When Al2GaN6Sc3 (space group Amm2) (+1.2% biaxial strain in the (100) plane) is calculated with LAK, the calculated energy band gap is 2.3 eV.

We ran HSE03 on TiCO4 (space group P63mc) and found that its calculated energy band gap is 4.9 eV.

We ran r2SCAN on InLaN6Sc4 (space group C2/m) and found that its mass density is 5.548 g cm⁻³, its avg. NN distance rNN is 2.213 Å, its a-axis lattice constant is 5.682 Å, its b is 10.16 Å, its c-axis lattice parameter is 5.664 Å and its conventional unit-cell parameter β is 108.6 °.

When O6Pb2SbV (space group Pmm2) is calculated with PBEsol, the formation energy is -1.6 eV atom⁻¹.

We ran PBEsol on HfO8Ta3 (space group Pmmm) (-4.5% uniaxial strain along [010], other dimensions held) and found that its D(E) averaged from about 0.4 eV below to about 0.4 eV above EF is 0.381 states/eV per atom, its strain energy is 43.34 meV atom⁻¹ and its stress along the uniaxial loading direction (positive for tension) is -27.30 GPa.

When ordered Cd0.5Zn0.5Cl2 (space group C2/m) (-1.2% biaxial strain in the (100) plane) is calculated with PET-MAD-S 1.6+D3(BJ) (machine-learned potential), the atomic volume is 23 Å3/atom.

We ran PET-OMat-S (machine-learned potential) on CoCuNi (space group I4mm) and found that its elastic modulus C44 is 111.7 GPa, its polycrystalline Poisson's ratio ν (Hill average) is 0.307, its polycrystalline longitudinal sound velocity is 5.557 km s⁻¹, its S-wave velocity of the polycrystalline material is 2.930 km s⁻¹ and its Debye temperature (elastic) is 436.6 K.

We ran r2SCAN+rVV10 on In2S2Se (space group P-3m1) (remark: doubtful: it includes the strain energy of another functional's geometry) and found that its formation energy is -0.5 eV atom⁻¹.

When t-tellurium (+2% biaxial strain in the (0001) plane, other dimensions held) is calculated with r2SCAN, the calculated energy band gap is 0.6 eV. In the lab, unstrained Te (P3221) shows a band gap of 0.33 eV.

We ran SevenNet-0 (machine-learned potential) on Br3Cd2Cs2F3 (space group R-3m) and found that its lowest Γ-point phonon frequency excluding acoustic modes (imaginary reported as negative) is -38.94 1/cm.

We ran WC on Ru5TiW4 (space group P4/mmm) and found that its D(E) averaged from about 0.2 eV below to about 0.2 eV above EF is 0.843 states/eV per atom.

We ran PBEsol on niobium mononitride (space group P63mc) and found that its D(E) averaged from about 0.2 eV below to about 0.2 eV above EF is 0.292 states/eV per atom and its avg. Fermi velocity vF is 3.277 10⁵ m/s.